DFT results

Crystal & Space group & Case & measured & Theory & Remark & Highest-frequency Γ mode without LO–TO splitting [cm-1] \\
\hline
SrPb5Te6 & C2/m & - & - & PET-OMat-S (machine-learned potential) & without LO-TO splitting & 115 \\
Ti2Ta2Ru2Co3Ni3 & Cm & - & - & MACE-MPA-0 (machine-learned potential) & without LO-TO splitting & 359 \\
Sc2Pt6B & Fm-3m & - & - & HSE & without LO-TO splitting & 592 \\
Sn4TeS7 & P3m1 & +1.5% biaxial strain in the (0001) plane & - & r2SCAN+D3(BJ) & without LO-TO splitting & 318 \\
Si2H2Cl4 & P21/c & - & - & r2SCAN+rVV10 & without LO-TO splitting & 2275 \\
Ag3NbSe3Te & R3m & - & - & GGA-PBEsol & without LO-TO splitting & 283 \\
Lu3FeO6 & Cmc21 & - & - & PET-OMat-S (machine-learned potential) & without LO-TO splitting & 654 \\
Sn2Ge5Se3Te4 & Cm & - & - & SevenNet-l3i5 (machine-learned potential) & without LO-TO splitting & 169 \\
Sc2GeS & P3m1 & - & - & MACE-MPA-0 (machine-learned potential) & without LO-TO splitting & 295 \\
MnPd3PtNi3 & P-4m2 & - & - & PET-OMat-S (machine-learned potential) & without LO-TO splitting & 248 \\
Ag3Sn5 & Cm & - & - & PET-MAD-S 1.6 (machine-learned potential) & without LO-TO splitting & 153 \\
Ga2In4AsSb5 & Pmm2 & - & - & GGA-PBEsol & without LO-TO splitting & 230 \\
RhAgPtNiAl4 & Pmmm & - & - & GGA-PBEsol & without LO-TO splitting & 376 \\
carbon dioxide (CO2) & Pnma & P = 4 GPa & CO2 (alpha-CO2 (cubic), Pa-3): highest zone-centre phonon = 2344 cm⁻¹ (film, 65 K, infrared transmission spectroscopy) & LDA & without LO-TO splitting & 2443 \\
K2TeCl4Br2 & I4/mmm & - & - & PET-OMAD-S (machine-learned potential) & without LO-TO splitting & 276 \\
CrPt4Zn & P4/mmm & - & - & PET-OMat-S (machine-learned potential) & not the ground state; without LO-TO splitting & 260 \\